First-principles data

r2SCAN run on SnGe3RuP4 in P1 finished: volume = 19.1 Å³ per atom
PBEsol run on η-AuSn4 in Ccce, +1.6% uniaxial strain along [100] finished: volume = 25.0 Å³ per atom [experiment: unstrained AuSn4 (Aea2): volume = 24.84 Å³/atom (diffraction)]
r2SCAN run on θ-Al2O3, +2.4% uniaxial strain along [100] finished: volume = 9.5 Å³ per atom [experiment: unstrained Al2O3 (C2/m): volume = 9.37 Å³/atom (diffraction)]
r2SCAN run on LaTi5Al4 in P4/mmm finished: volume = 17.9 Å³ per atom
PET-OMat-S (machine-learned potential) run on Hf2CN4 in P-3m1 finished: volume = 12.4 Å³ per atom
PBEsol run on Sn3SSeTe in I4mm finished: volume = 27.3 Å³ per atom
SevenNet-l3i5 (machine-learned potential) run on cubic WO3, +1.2% biaxial strain in the (111) plane finished: volume = 14.5 Å³ per atom [experiment: unstrained WO3 (P21/c): volume = 13.24 Å³/atom (diffraction)]
LAK run on PbS2 in Fd-3m finished: volume = 27.4 Å³ per atom
r2SCAN+SOC run on La3GeS2 in Immm finished: volume = 27.5 Å³ per atom
Tersoff (force field) run on 4H-SiC finished: volume = 10.4 Å³ per atom [experiment: SiC (24-layer polytype, R3m): volume = 10.37 Å³/atom (diffraction)]
r2SCAN+D3(BJ)-ATM run on Ta2Se5 in C2/c finished: volume = 24.1 Å³ per atom
MACE-MPA-0 (machine-learned potential) run on LuIr in P63/mmc (remark: doubtful: it relaxed to a cell whose proportions differ from the given one's by over 8%) finished: volume = 21.7 Å³ per atom [experiment: LuIr (Pm-3m): volume = 18.50 Å³/atom (diffraction)]
CHGNet 0.3.0 (machine-learned potential) run on Sr2CuO3 in Immm finished: volume = 14.9 Å³ per atom [experiment: volume = 14.54 Å³/atom (diffraction)]
SOGGA run on VRh2Ga in P4/mmm finished: volume = 13.2 Å³ per atom
revTPSS run on Zr2MgIn in Cmmm finished: volume = 21.5 Å³ per atom
PBEsol run on Zr3O in R-3c finished: volume = 17.4 Å³ per atom [experiment: volume = 17.83 Å³/atom (diffraction)]